Calculated properties

compound	space group	case	lab value	functional	remark	result
MoTiS4	P-6m2, no. 187	shear strain of +2.25% between the [11-20] and [1-100] directions	-	r2SCAN+D3(BJ)	doubtful	average DOS within approximately ±0.2 eV of the Fermi level 0.142 states/eV per atom
WMo2TaAs6	Cm, no. 8	uniaxial [010] strain of +1.5%	-	PBEsol	-	longest W bond length in the first coordination shell 2.564 angstrom; average transverse strain -0.478 %
MoVSSeTe2	P3m1, no. 156	P = 0.5 GPa	-	WC	-	net magnetization 0.12 Bohr magnetons per atom
WSTe	-	2D sheet	-	PBEsol+SOC	doubtful	electron affinity χ 4.54 eV
VWS2Te2	-	2D sheet	-	r2SCAN	-	net magnetization 0.11 Bohr magnetons per atom
VHfO4	Pc, no. 7	-	-	PET-OMat-S (machine-learned potential)	-	frequency of the lowest Γ-point optical mode (negative values denote imaginary frequencies) 121.3 1/cm
Si2CGe	Cm, no. 8	uniaxial [100] strain of +2.4%	-	PBEsol	-	longest Ge bond length in the first coordination shell 2.471 angstrom; average transverse strain -0.998 %
Rh3Hf	Pm-3m, no. 221	biaxial ε∥ = -3.6%, (001) plane	unstrained Rh3Hf (Pm-3m): volume = 14.96 Å³/atom (diffraction)	r2SCAN+SOC	-	V/N 14.5 Å³/atom
CsCl-type ZrRh	-	-	volume = 17.89 Å³/atom (diffraction)	PBE	-	V/N 17.9 Å³/atom
SrPd2Ge2	I4/mmm	-	-	PBEsol	-	V/N 19.5 Å³/atom
Fe2CoAl	P4/mmm	-	-	PBEsol	-	ΔEf -0.13 eV atom⁻¹
CoNi3Si8	Pmmm	+2.4% uniaxial strain along [001]	-	PBEsol	doubtful: the k-mesh, or the interpolation on it, may be too coarse	average DOS within approximately ±0.4 eV of the Fermi level 0.201 states/eV per atom
germanium-III	-	-	volume = 20.45 Å³/atom (diffraction)	r2SCAN+rVV10	-	V/N 20.6 Å³/atom
ZrCuSi2	P4/nmm	-3% biaxial strain in the (001) plane	-	PET-MAD-S 1.6 (machine-learned potential)	-	E_strain 21.59 meV per atom; mean in-plane stress σ∥ (positive = tensile) -7.889 GPa
CdPb3S4	Pmmm, no. 47	biaxial ε∥ = +2%, (001) plane	-	RPBE	-	calculated E_gap 0.23 eV
CdZn4O5	Imm2	-	-	MACE-MPA-0 (machine-learned potential)	-	bulk modulus B0 118 GPa